crystal  space group  case  theory  remark  result  observed
BiAuSr  I41md  -  DFT-r2SCAN  -  formation enthalpy -0.76 eV per atom  -
Cu2HgTiS4  I-42m  +2.25% uniaxial strain along [100]  PBE0  -  theoretical lowest direct band-gap energy E_dir 2.153 eV  -
IrLaMgGe2  I-4m2  under uniaxial strain of +3.6% in the [001] direction  TPSS  -  mean atomic volume 20.0 Å³/atom  -
C10H6Br2CuI4N2  P-1  -  optB88-vdW  doubtful: the run may have ended in a false, metastable or unconverged electronic or spin state  theoretical energy gap 0.00 eV  -
Ag5FCl4  I4/mmm  -  WC  -  theoretical energy gap 0.34 eV  -
ZnCeGe  P63/mmc  -  SevenNet-l3i5 (machine-learned potential)  -  Hill-averaged shear modulus G_H 32.31 GPa; Young's modulus (Voigt–Reuss–Hill average) 83.29 GPa; single-crystal elastic constant C11 122.5 GPa; single-crystal elastic constant C12 49.93 GPa; single-crystal elastic constant C13 45.69 GPa; single-crystal elastic constant C33 79.24 GPa  -
21H-SiC  P3m1  +2% biaxial strain in the (0001) plane  DFT-PBEsol  -  mean atomic volume 10.7 Å³/atom  unstrained SiC (24-layer polytype, R3m): volume = 10.37 Å³/atom (diffraction)
InAu2  P63/mmc  -  DFT-r2SCAN  -  avg. NN distance r_NN 2.807 Å; a-axis lattice constant 4.801 Å; c-axis length 5.752 Å; mean distance between the indium site and the 11 closest atoms 2.982 Å  -
In3Au3Ni3Pd  P3m1  -  DFT-PBEsol  -  formation enthalpy -0.14 eV per atom  -
ZnHg2MgTe4  R3m  -  GW (G0W0@r2SCAN)  -  theoretical energy gap 0.97 eV  -
AlInPAs  R3m  -  DFT-r2SCAN  -  mean atomic volume 24.3 Å³/atom  -
Ti5Te8  C2/m  -  DFT-r2SCAN  -  mean atomic volume 26.1 Å³/atom  -